Simulation summary

DFT (PBEsol) gives BaTl5 (P6/mmm) a volume of 32 Å³/atom. DFT (r2SCAN) gives RbHg(CO3)F (P-6) a volume of 16 Å³/atom. r2SCAN+rVV10 predicts that Li2SeCl6 (C2) has a volume of 22 Å³/atom. DFT (r2SCAN) predicts that VBO4 (I-4) has a volume of 14 Å³/atom. DFT (r2SCAN) gives Zn3NbZr4 (Im-3m) a volume of 19 Å³/atom. r2SCAN+rVV10 gives NaMo3S3 (C2/m) a volume of 20 Å³/atom. r2SCAN+rVV10 predicts that Mg2Ca3P8 (C2/m) has a volume of 20 Å³/atom. Experiment gives ZrGe2 (Cmcm) a volume of 17.78 Å³/atom (diffraction). DFT (r2SCAN) gives ZrGe2 (zirconium digermanide) (Cmcm) a volume of 18 Å³/atom. As measured, CuS (P63/mmc) has a volume of 17.04 Å³/atom (diffraction). DFT (PBEsol) predicts that CuS (copper(II) sulphide) (P-6m2) has a volume of 16 Å³/atom. DFT (r2SCAN) gives Mg2OsH6 (Fm-3m) a volume of 8 Å³/atom. DFT (r2SCAN) gives Au2BaH (P-6m2) a volume of 22 Å³/atom. r2SCAN+rVV10 gives LiBa2Sb3 (I4mm) a volume of 32 Å³/atom. r2SCAN+D4 gives SbS3F5 (P1) a volume of 19 Å³/atom. DFT (r2SCAN) gives Y2PSe (P4/mmm) a volume of 23 Å³/atom. In experiments on AlPtCa (Pnma), the volume is 19.82 Å³/atom (293 K, diffraction). DFT (r2SCAN) predicts that AlPtCa (Cmcm) has a volume of 20 Å³/atom. r2SCAN+rVV10 predicts that KAuS2 (P4/mbm) has a volume of 24 Å³/atom. r2SCAN+rVV10 gives Cs2KSbBr6 (Fm-3m) a volume of 40 Å³/atom. DFT (r2SCAN) predicts that SnNaP (P63mc) has a volume of 26 Å³/atom. DFT (r2SCAN) predicts that Os2TcZr3 (P-3m1) has a volume of 18 Å³/atom. DFT (r2SCAN) gives Al9Ni2Ba (P6/mmm) a volume of 18 Å³/atom. DFT (r2SCAN) predicts that In2IrMg (Fm-3m) has a volume of 18 Å³/atom. DFT (r2SCAN) predicts that ScLa3Sb2 (P-4m2) has a volume of 32 Å³/atom. DFT (r2SCAN) predicts that TiOF2 (Pm) has a volume of 14 Å³/atom. DFT (r2SCAN) predicts that PdLi6Si2 (P3m1) has a volume of 14 Å³/atom.